First-principles data

PBEsol gives a sheet of BiSbTe3 an a-axis lattice constant of 4.278 angstrom, a b-axis lattice constant of 7.419 angstrom and a distance between the outermost atomic planes of 7.435 angstrom. In the lab, AgCl (Fm-3m) shows a band gap of 3.3 eV (rock-salt, indirect). LDA (VWN) predicts that rock-salt silver monochloride has a computed E$_{gap}$ of 0.62 eV. PBEsol predicts that half-Heusler PtTiGe has a computed largest gap near E$_F$ of 0.888 eV and a computed energy separation between the highest filled and lowest empty states of 0.888 eV. vdW-DF2 predicts that the (11$\bar{2}$0) surface of caesium nickel chloride (CsNiCl$_3$) (space group P6$_3$/mmc) (10.6 Å thin film) (remark: doubtful: it includes the strain energy of another functional's geometry) has a surface energy per unit area of 0.38 J/m^2. In the lab, CdI2 (P63mc) shows a smallest direct gap of 3.8 eV (at an unstated temperature, by optical reflectivity, on a single crystal). HSE06@PBE gives a two-dimensional crystal of 2H-cadmium diiodide (thickness of 2 layers) a computed minimum direct band gap of 3.410 eV. PW91 predicts that Zr3SnSi4S2O14 (space group Pm) (remark: doubtful: it includes the strain energy of another functional's geometry) has a ΔH$_{mix}$ relative to Zr$_2$Si$_2$SO$_7$ (Cm) and Sn$_2$Si$_2$SO$_7$ (Cm) of -12.54 meV/atom. revPBE gives Pt$_4$GeSi$_3$ (space group Pm) (remark: doubtful: it includes the strain energy of another functional's geometry) a ΔH$_f$ of -0.57 eV atom⁻¹. PBEsol predicts that Te$_{\mathrm{I}}$ (site 4 of 4) in CsRbAg$_4$I$_6$ (cesium rubidium silver iodide) (space group Amm2) (x_Te = 16.7%) has a total spin moment per cell of 1 μ_B and a largest single-site spin moment (m$_{max}$) of 0.336 μ_B. PBE predicts that AlIn$_2$P$_2$As (space group P3m1) has a computed largest gap near E$_F$ of 0.464 eV and a computed energy separation between the highest filled and lowest empty states of 0.464 eV. r2SCAN gives TiSiO4 (space group Pmc21) (remark: doubtful) a direction-averaged hole mass m$_h$ (harmonic mean) of 1.716 m0. PBE gives ZrHfSiGeO$_8$ (space group I$\bar{4}$) a ΔH$_f$ of -2.78 eV atom⁻¹. PBEsol gives the (100) surface of zirconium(IV) silicate (ZrSiO$_4$) (space group I$\bar{4}$m2) (5.6 Å thin film) a nearest-neighbor distance averaged over all atoms of 1.765 angstrom, a height difference between the highest and lowest nuclei in the film of 4.713 angstrom and a shortest interatomic distance of 1.625 angstrom.